Computed values

Au2Mn [Cmmm]
functional: PBE
largest local moment: 3.94 Bohr magnetons
net magnetization: 0.92 T
Fermi-level spin polarization magnitude: 42 %
energy gain of the FM state over the most stable alternative spin configuration: 43 meV per magnetic atom
lab value: Au2Mn (I4/mmm): ordered moment = 3.6 μB (powder, for Mn, 0 K, neutron diffraction); Au2Mn (tetragonal, I4/mmm): saturation moment per atom = 1.13 μB (in a saturating field, field-induced ferromagnetic state, fields up to 300 kOe, pulsed-field magnetization)

magnesium antimonate [P4_2/mnm]
functional: PBE
ρ: 5.75 g/cc
decomposition energy (negative if stable): -133 meV per atom
cohesive energy of the solid: 4.55 eV atom⁻¹
lab value: density = 5.7 g/cm³ (bystromite)